[vdW-DF2] spinel nickel germanate, B dopant on a Ge site (B_Ge), 1 in every 4 substituted: energy of substitution = 0.19 eV
[DFT-PBEsol] Tl4C2Se5S (No. 1): atomic volume = 25.3 Å³/atom
[DFT-PBEsol] gamma2-Al8Mn5, Ta dopant on a Mn site (Ta_Mn) (next to 7 Al and 5 Mn), 1 in every 10 substituted (remark: doubtful): density of electronic states g(E) within roughly 0.4 eV on either side of the Fermi level = 0.665 states/eV per atom, DOS spin polarization near EF = -6.75 %, net magnetic moment of the simulation cell (spin only) = 1.739 μ_B, maximum atom-resolved spin moment = 1.364 μ_B
[DFT (r2SCAN)] vacancy-ordered double perovskite potassium hexachlorotitanate: atomic volume = 26.3 Å³/atom; vs experiment: volume 26.08 Å³/atom (diffraction)
[SCAN] potassium lithium gallium fluoride (K2LiGaF6) (No. 225), Ge dopant on a Ga site (Ge_Ga), 1 in every 4 substituted: net magnetic moment of the simulation cell (spin only) = 1 μ_B, maximum atom-resolved spin moment = 0.419 μ_B
[PET-MAD-S 1.6 (machine-learned potential)] hafnium zirconium silicide (Hf5ZrSi3) (No. 38): Hill shear modulus = 73.89 GPa, polycrystalline Young's modulus (Hill) = 185.4 GPa, frequency of the highest optical mode at Γ in the computed cell = 424.2 1/cm, enthalpy of mixing ΔH_mix from the P-62m end members Hf2Si and Zr2Si = -14.49 meV atom⁻¹, Voigt-Reuss-Hill Poisson ratio ν_VRH = 0.255, vL (polycrystal) = 4.650 km s⁻¹
[PBEsol+DMFT] CrMnCoSi (F-43m), (110) surface, 4.0 Å film: maximum long-time d-shell magnetic moment in the paramagnetic phase = 3.452 μ_B, highest instantaneous on-site magnetic moment of the d electrons = 3.632 μ_B
[DFT (r2SCAN)] BaRh2In (R-3m), (10-10) surface, 5.3 Å film: calculated electronic band gap = 0.00 eV
[hybrid DFT (HSE06)] ordered Cd0.875Zn0.125S (No. 44), neutral Cd-site vacancy (V_Cd) (site 2 of 4), 32-atom cell, chemical potentials of the pure elements (remark: doubtful: it includes the strain energy of another functional's geometry): formation energy = 3.50 eV
[DFT (r2SCAN)] VCo2Si3 (R3m), (11-20) surface, 3.7 Å film: average nearest-neighbor distance ⟨dNN⟩ = 2.200 Å, film thickness measured between the outermost atomic centers = 2.023 Å, shortest interatomic contact = 2.139 Å
[HSEsol] lead telluride (PbTe2) (No. 205), (001) face, 7.6-Å-thick slab: VBM depth below vacuum = 4.76 eV
[PET-OMAD-S (machine-learned potential)] calcium hafnium vanadium oxide (CaHfV2O8) (No. 119), (100) face, 10.5-Å-thick slab: E_surf = 0.47 J/m²
[DFT (LDA)] Sc2TiMnSi2 (P-4m2), (001) surface, 14.1 Å film: magnetic moment per atom = 0.25 Bohr magnetons per atom
[hybrid DFT (HSE06)] (110)-oriented intermetallic Pd5Zn4Al surface (No. 123), 8.6-Å-thick slab: calculated electronic band gap = 0.00 eV
[DFT (LDA)] intermetallic MnAl5 (No. 11): density of electronic states g(E) within roughly 0.4 eV on either side of the Fermi level = 0.576 states/eV per atom
[PET-MAD-S 1.6 (machine-learned potential)] Hf6FeGe2 (P31m), neutral N interstitial, 27-atom cell, from the pure elements: formation energy = -2.84 eV
[PET-OMAD-S (machine-learned potential)] (010)-oriented Ca5As4P4 surface (No. 12), 6.0-Å-thick slab: E_surf = 0.60 J/m²
[DFT-PBEsol] intermetallic TaNbWRu (No. 216) (remark: doubtful): density of electronic states g(E) within roughly 0.2 eV on either side of the Fermi level = 0.461 states/eV per atom
[LDA (VWN)] (110)-oriented intermetallic NbPd2 surface (No. 139), 11.8-Å-thick slab: density of electronic states g(E) within roughly 0.2 eV on either side of the Fermi level = 0.775 states/eV per atom
[MACE-MPA-0 (machine-learned potential)] intermetallic FeCo5Ni2 (No. 139): C44 = 127.4 GPa, Voigt-Reuss-Hill Poisson ratio ν_VRH = 0.295, vL (polycrystal) = 5.871 km s⁻¹, transverse acoustic velocity vT in polycrystalline form = 3.168 km s⁻¹, θD^el = 472.6 K
[DFT (r2SCAN)] In2Ga2AlN5 (C2), (100) surface, 3.7 Å film: E_surf = 2.41 J/m²
[PET-OMat-S (machine-learned potential)] intermetallic Ta2MoFe (No. 225): K0 = 220 GPa
[PET-MAD-S 1.6 (machine-learned potential)] intermetallic ScZr2Zn5 (No. 139): K0 = 84 GPa
[hybrid DFT (HSE06)] lanthanum nickel silicide (LaNi4Si2) (No. 140), (101) face, 10.3-Å-thick slab: density of electronic states g(E) within roughly 0.2 eV on either side of the Fermi level = 0.450 states/eV per atom
[BLYP] intermetallic In6GaBi2, (001) surface slab, around 8 Å in thickness, indices relative to the ordered structure's axes, outermost In exchanged for Hg (remark: doubtful): density of electronic states g(E) within roughly 0.2 eV on either side of the Fermi level = 0.498 states/eV per atom
[r2SCAN+D3(BJ)-ATM] La2YLuO6 (R3), neutral La vacancy (site 1 of 2), 30-atom cell, from the pure elements: formation energy = 13.27 eV
[AM05] barium bismuth oxide (Ba3BiO) (No. 221), In dopant on a Bi site (In_Bi), 1 in every 8 substituted (remark: doubtful: it includes the strain energy of another functional's geometry): energy of substitution = 0.81 eV
[hybrid DFT (HSE06)] Mg2Mo3O8 (P63mc), V substituting for Mo, 1 in 6 (remark: doubtful: the cells may differ in a second way, such as a distortion that only some of them made, so their differences needn't come from the stated change): calculated width of the largest electronic gap close to EF = 1.151 eV, calculated energy gap between occupied and unoccupied states = 1.151 eV
[DFT-PBEsol] AlNbO4 (aluminum niobate) (No. 18), (010) face, 9.9-Å-thick slab: E_surf = 1.25 J/m²
[DFT (r2SCAN)] intermetallic Ba2SnBi2 (No. 127), neutral Ba-site vacancy (V_Ba), 30-atom supercell: average outward displacement of the defect's nearest neighbors = 0.030 Å, largest displacement of a host atom = 0.156 Å
[r2SCAN+rVV10] FeIr4Al3 (P4/mmm): density of electronic states g(E) within roughly 0.4 eV on either side of the Fermi level = 0.472 states/eV per atom, DOS spin polarization near EF = -42.86 %, maximum atom-resolved spin moment = 3.440 μ_B
[AM05] Ba2CaYTe4 (P2/m), neutral Ca-on-Y antisite, 32-atom cell, from the pure elements (remark: doubtful: it includes the strain energy of another functional's geometry): formation energy = -0.77 eV